First-principles data

r2SCAN predicts that SrTa4O11 (space group P6322) has a formation enthalpy of -3.2 eV per atom.

r2SCAN gives a lead-on-thallium substitution (site 1 of 2) in NaTl2BiI6 (space group R3) (with 12.5% lead) a cell length a of 8.443 angstrom, a cell length c of 21.61 angstrom, a ⟨d⟩ from the doped site to its 6 NNs of 3.290 angstrom and an atomic volume change ΔΩ/Ω_0 of 0.371 %.

PBEsol+SOC gives the (10-10) surface plane of Sc2FeCo3 (space group P63/mmc) (4.2 Å thick film) a magnetization M of 0.9 μ_B/atom.

PET-OMat-S (machine-learned potential) predicts that Cr2B (space group Fddd) has an average volume per atom of 9 Å³/atom. As measured, Cr2B (I4/mcm) has a volume of 9.67 Å³/atom (diffraction).

r2SCAN predicts that the (010) surface plane of La2ZnSi (space group P21/m) (8.2 Å thick film) has an average nearest-neighbor distance of 2.795 angstrom, a slab thickness between the outermost nuclei of 6.375 angstrom and a shortest interatomic distance d_min of 2.478 angstrom.

HSE06 gives a neutral missing oxygen atom (2-fold site) in PbTi2O5 (space group Pmmn) (simulation box of 32 atoms) a mean radial displacement of the defect's first coordination shell (positive outward) of 0.058 angstrom and a maximum host-atom displacement of 0.156 angstrom.

r2SCAN gives a carbon-on-sulfur substitution in La3Bi2S (space group P-3m1) (1 out of 4) a cell length a of 4.502 angstrom, a cell length c of 11.08 angstrom, a ⟨d⟩ from the doped site to its 6 NNs of 2.860 angstrom and an atomic volume change ΔΩ/Ω_0 of -1.363 %.

HSE06 predicts that the (100) surface plane of InGa2As2Sb (space group Imm2) (6.3 Å thick film) has a theoretical E_g^dir of 1.223 eV.

HSE06 gives the (100) surface of CoPt2Ni (space group I4/mmm) (3.8 Å film) a theoretical band gap of 0.0 eV.

PET-OMat-S (machine-learned potential) gives V4CoNi4 (space group I4/mmm) a formation enthalpy of -0.1 eV per atom.

r2SCAN predicts that the (010) surface plane of MgHg4Te5 (space group R3m) (6.9 Å thick film) has an average nearest-neighbor distance of 2.782 angstrom and a shortest interatomic distance d_min of 2.739 angstrom.

SevenNet-l3i5 (machine-learned potential) gives Au4Ag5In (space group C2/m) a min. optical phonon freq. at Γ (imag. as negative) of 42.93 cm-1.

PBEsol gives a tungsten-on-hafnium substitution in HfTiGa2 (space group P4/mmm) (1 out of 8) a N(E) within ~0.4 eV of E_F of 0.632 states/eV per atom.

HSE06 predicts that the (010) surface plane of BeGeN2 (space group Pna21) (8.9 Å thick film) has a theoretical band gap of 3.9 eV. Experimentally, bulk BeGeN2 (Pmc21) has a band gap of 4.9 eV (powder, diffuse reflectance).

WC gives the (001) surface plane of TaNi (space group P4/nmm) (11.5 Å thick film) a theoretical band gap of 0.0 eV.

HSE06 gives the (010) surface plane of Sr2SbSnP (space group P21/m) (13.2 Å thick film) a theoretical band gap of 0.7 eV.